[BLYP] orthorhombic CoPd2 (space group Immm), (001)-oriented surface, 4.0 Å thick film: near-Fermi-level density of states (DOS, window half-width ≈ 0.2 eV) = 1.619 states/eV per atom, spin polarization ratio near the Fermi energy = -79.01 %, largest single-site spin moment (m_max) = 2.020 μB
[DFT-r2SCAN] hexagonal Ta3S4 (space group P63/m), (0001)-oriented surface, 6.6 Å thick film: near-Fermi-level density of states (DOS, window half-width ≈ 0.2 eV) = 0.332 states/eV per atom
[DFT-PBEsol] 4H-silver, Zn_Ag (site 2 of 2), site fraction 1/36: near-Fermi-level density of states (DOS, window half-width ≈ 0.4 eV) = 0.261 states/eV per atom
[DFT-r2SCAN] tetragonal Co8Ga (space group I4/mmm), (001)-oriented surface, 3.5 Å thick film: magnetization M = 1.7 Bohr magnetons per atom
[DFT-PBEsol] monoclinic BiSbSi2O7 (space group C2) (remark: doubtful: the cell and its end members may not have kept one structure): formation energy referenced to the C2/m phases of Bi2Si2O7 and Sb2Si2O7 = -4.294 meV per atom
[DFT-r2SCAN] tetragonal PrCuSb2 (space group P4/nmm), (100)-oriented surface, 4.3 Å thick film: vacuum work function = 3.7 eV
[r2SCAN+rVV10] Zr4FeCo (space group I422), neutral Fe vacancy, 24-atom cell: near-Fermi-level density of states (DOS, window half-width ≈ 0.4 eV) = 1.062 states/eV per atom
[optB88-vdW] TaNb5In2 (space group I4/mmm): calculated band gap = 0.0 eV
[PET-OMat-S (machine-learned potential)] orthorhombic SnPbS2 (space group Pmmm), Cl_S (next to 2 Pb and 4 Sn), site fraction 1/12: energy of substitution = -0.5 eV
[DFT (LDA)] hexagonal Mg4PtPdGe2 (space group P-6m2), (11-20)-oriented surface, 10.9 Å thick film: vacuum work function = 4.3 eV
[DD-r2SCANH] alpha-zinc orthovanadate, W_Zn (site 2 of 2), site fraction 1/6: calculated largest gap near EF = 1.609 eV, calculated E_LUMO − E_HOMO = 1.155 eV, cell spin magnetic moment = 4 μB, largest single-site spin moment (m_max) = 0.861 μB [experiment: undoped Zn3V2O8 (Cmce): band gap 2.96 eV (powder, UV-vis absorption edge with integrating sphere)]
[DFT-r2SCAN] MnPd11 (space group Immm), Cu substituting for Pd (site 2 of 5), 1 in 33 (remark: not the ground state): a-axis length = 3.901 Å, b-axis length = 7.808 Å, lattice parameter c = 11.69 Å, ⟨dNN⟩ (dopant site, 12-fold coordination) = 2.723 Å, relative change in volume per atom = -0.612 %
[DFT-PBEsol] RhCo2Al3 (space group P4/mmm), neutral Rh vacancy, 24-atom cell, from the pure elements: formation energy = 2.4 eV
[BLYP] monoclinic ordered InP0.5As0.375Sb0.125 (space group Cm), V_In[0] (site 6 of 8), 32 atoms per supercell, pure elements as reference (remark: doubtful: it includes the strain energy of another functional's geometry): formation energy = 2.4 eV
[r2SCAN+rVV10] orthorhombic CuPS (space group Pnma), (010)-oriented surface, 5.3 Å thick film: γ_surf = 0.6 J m-2
[DFT-HSE06] Hf3AlC2 MAX phase (space group P63/mmc): near-Fermi-level density of states (DOS, window half-width ≈ 0.4 eV) = 0.193 states/eV per atom
[r2SCAN+rVV10] orthorhombic MnAu5Zn2 (space group Pbam), Mn_Zn[0], 32-atom host supercell: near-Fermi-level density of states (DOS, window half-width ≈ 0.4 eV) = 0.333 states/eV per atom, spin polarization ratio near the Fermi energy = -16.03 %, cell spin magnetic moment = 21.62 μB, largest single-site spin moment (m_max) = 4.333 μB
[DFT (LDA)] monoclinic CoCu2Al8 (space group C2/m), (001)-oriented surface, 14.9 Å thick film: near-Fermi-level density of states (DOS, window half-width ≈ 0.2 eV) = 0.353 states/eV per atom
[DFT-PBEsol] monoclinic Zr2Cu2Ga3 (space group P21/m), Ga_i[0], 28 atoms per supercell, pure elements as reference: formation energy = 1.0 eV
[DFT-HSE06] orthorhombic FeRuAl6 (space group Pmn21): mean atomic volume = 16 Å³ per atom
[DFT-r2SCAN] monoclinic RhPt2Bi4 (space group C2/m), (001)-oriented surface, 6.1 Å thick film: γ_surf = 0.9 J m-2
[GW (G0W0@r2SCAN)] orthorhombic ordered Sn0.625Ge0.375O (space group Pmm2): calculated band gap = 0.6 eV
[PET-MAD-S 1.6+D3(BJ) (machine-learned potential)] rhombohedral ordered Cd0.6Zn0.4S0.4Te0.6 (space group R3m), (11-20)-oriented surface, 6.4 Å thick film: γ_surf = 0.4 J m-2
[DFT-HSE06] tetragonal ordered In0.5Al0.5Sb (space group P-4m2), (100)-oriented surface, 20.2 Å thick film: ionization potential = 5.0 eV
[evGW0@r2SCAN] tetragonal Ba3ZnN2O (space group P4/mmm), P_N, site fraction 1/8: calculated largest gap near EF = 1.153 eV, calculated E_LUMO − E_HOMO = 1.153 eV
[r2SCAN+rVV10] γ-gallium selenide, Ru_Se (site 2 of 2), site fraction 1/14: a-axis length = 3.747 Å, lattice parameter c = 22.92 Å, ⟨dNN⟩ (dopant site, 3-fold coordination) = 2.527 Å, relative change in volume per atom = -5.275 %
[DFT-HSE06] trigonal WCoGe (space group P31m), As_Ge (9-fold site), site fraction 1/9 (remark: doubtful: the cells may be in different spin or electronic states, so their differences needn't come from the stated change): near-Fermi-level density of states (DOS, window half-width ≈ 0.4 eV) = 0.414 states/eV per atom, spin polarization ratio near the Fermi energy = -21.76 %, cell spin magnetic moment = 12.53 μB
[r2SCAN+D3(BJ)] tetragonal CaAu2GaAl (space group P4/nmm), V_Ga[0], 30 atoms per supercell, pure elements as reference (remark: doubtful): formation energy = 1.4 eV
[BLYP] monoclinic V4Cr3 (space group Cm) (remark: doubtful: it includes the strain energy of another functional's geometry): enthalpy of formation = 0.0 eV atom⁻¹
[r2SCAN+rVV10] orthorhombic TaV3Pt8Ni4 (space group I222): near-Fermi-level density of states (DOS, window half-width ≈ 0.4 eV) = 0.796 states/eV per atom, spin polarization ratio near the Fermi energy = 43.98 %, largest single-site spin moment (m_max) = 1.192 μB
[DFT-PBEsol] hexagonal-diamond germanium, H_Ge, site fraction 1/48: energy of substitution = 1.8 eV
[DFT-r2SCAN] A15 Cr3Rh, Y_Rh, doped with 25% yttrium: near-Fermi-level density of states (DOS, window half-width ≈ 0.4 eV) = 1.131 states/eV per atom